Computed values

IrGe$_2$ in Pnnm by PET-OMat-S (machine-learned potential) (remark: without LO-TO splitting) → highest zone-center phonon frequency 258 cm⁻¹
L12 AuNi$_3$ by MACE-MPA-0 (machine-learned potential) (remark: without LO-TO splitting) → highest zone-center phonon frequency 225 cm⁻¹
cadmium diarsenide in I4$_1$22, -2.4% strain applied along the [110] axis by GGA-PBEsol (remark: without LO-TO splitting) → highest zone-center phonon frequency 255 cm⁻¹
RbTaAs$_2$ in I$\bar{4}$2d, same cell size and shape as KTaAs$_2$ by r²SCAN (remark: without LO-TO splitting) → highest zone-center phonon frequency 312 cm⁻¹
MgAg$_2$SiTe$_4$ in I$\bar{4}$2m, (100) in-plane biaxial strain of -1% by GGA-PBEsol (remark: without LO-TO splitting) → highest zone-center phonon frequency 347 cm⁻¹
HfTi$_5$Mo$_2$Ga$_4$ in C2/m by GGA-PBEsol (remark: without LO-TO splitting) → highest zone-center phonon frequency 303 cm⁻¹
Ti$_3$Pb in Cmcm by r²SCAN (remark: without LO-TO splitting) → highest zone-center phonon frequency 272 cm⁻¹
Ba$_2$InO$_3$Br in P4/nmm by r2SCAN+D3(BJ) (remark: without LO-TO splitting) → highest zone-center phonon frequency 583 cm⁻¹
3C-silicon carbide in F$\bar{4}$3m by CAM-B3LYP (remark: without LO-TO splitting) → highest zone-center phonon frequency 819 cm⁻¹ [measured: highest zone-centre phonon 797.5 cm⁻¹ (3C (zinc blende), 292 K, FTIR reflectance)]
Cs$_5$CuSb$_2$ in R$\bar{3}$m by r²SCAN (remark: without LO-TO splitting) → highest zone-center phonon frequency 234 cm⁻¹
HfVS$_2$Te$_2$ in P$\bar{6}$m2, same cell size and shape as HfMoS$_2$Te$_2$ by rVV10 (remark: without LO-TO splitting) → highest zone-center phonon frequency 358 cm⁻¹
Mg$_4$NiRh in Cmmm, (010) in-plane biaxial strain of -1% by PET-OMat-S (machine-learned potential) (remark: without LO-TO splitting) → highest zone-center phonon frequency 312 cm⁻¹
C40 VSi2 in P6222, +2.4% uniaxial strain along [11-20] by HSE06 (remark: without LO-TO splitting) → highest zone-center phonon frequency 451 cm⁻¹
ZrVGa in I4/mmm by r²SCAN (remark: without LO-TO splitting) → highest zone-center phonon frequency 267 cm⁻¹
Ag$_7$In in Fm$\bar{3}$m by PET-MAD-S 1.6 (machine-learned potential) (remark: without LO-TO splitting) → highest zone-center phonon frequency 160 cm⁻¹
Sn$_2$Si$_2$CGe$_3$ in Amm2, under an applied pressure of 4 GPa by HSE06 (remark: without LO-TO splitting) → highest zone-center phonon frequency 566 cm⁻¹
δ′-dititanium nitride in I4$_1$/amd, (001) in-plane biaxial strain of -1% by GGA-PBEsol (remark: without LO-TO splitting) → highest zone-center phonon frequency 666 cm⁻¹
orthorhombic molybdenum monoboride by PET-MAD-S 1.6 (machine-learned potential) (remark: without LO-TO splitting) → highest zone-center phonon frequency 638 cm⁻¹
CdHgSe$_2$ in R3m by GGA-PBEsol (remark: without LO-TO splitting) → highest zone-center phonon frequency 180 cm⁻¹
Pd$_2$Au$_2$Sn in I4/mmm by GGA-PBEsol (remark: without LO-TO splitting) → highest zone-center phonon frequency 156 cm⁻¹
Mn$_5$Pb in Cmmm by GGA-PBEsol (remark: without LO-TO splitting) → highest zone-center phonon frequency 296 cm⁻¹
CaAg$_2$Sn in Fm$\bar{3}$m by PET-MAD-S 1.6 (machine-learned potential) (remark: without LO-TO splitting) → highest zone-center phonon frequency 193 cm⁻¹
Pd$_5$Sn in C2/m, +3% (010) biaxial strain, out-of-plane dimension fixed by PET-OMat-S (machine-learned potential) (remark: without LO-TO splitting) → highest zone-center phonon frequency 168 cm⁻¹
Hf1 O7 Si2 Sr1 in Cmcm, No. 63 by SevenNet-l3i5+D3(BJ) (machine-learned potential) (remark: without LO-TO splitting) → highest zone-center phonon frequency 1195 cm⁻¹
Cd$_4$Mg$_2$Se$_5$Te in P3m1, under an applied pressure of 0.5 GPa by SevenNet-0 (machine-learned potential) (remark: without LO-TO splitting) → highest zone-center phonon frequency 259 cm⁻¹
HfIrCu in Cmcm, (010) in-plane biaxial strain of +0.8% by GGA-PBEsol (remark: without LO-TO splitting) → highest zone-center phonon frequency 231 cm⁻¹
In$_4$AlAsP$_4$ in R3m by PET-MAD-S 1.6+D3(BJ) (machine-learned potential) (remark: without LO-TO splitting) → highest zone-center phonon frequency 443 cm⁻¹
ScPt2Ni in P4/mmm by GGA-PBEsol (remark: without LO-TO splitting) → highest zone-center phonon frequency 266 cm⁻¹
TiCd2 in P6/mmm by MACE-MPA-0 (machine-learned potential) (remark: without LO-TO splitting) → highest zone-center phonon frequency 182 cm⁻¹
TiVGe$_4$ in F222 by GGA-PBEsol (remark: without LO-TO splitting) → highest zone-center phonon frequency 327 cm⁻¹
LaTiIr2Ga in I-4m2 by HISS (remark: without LO-TO splitting) → highest zone-center phonon frequency 276 cm⁻¹
aluminium tantalate in F$\bar{4}$3m by r²SCAN (remark: without LO-TO splitting) → highest zone-center phonon frequency 1067 cm⁻¹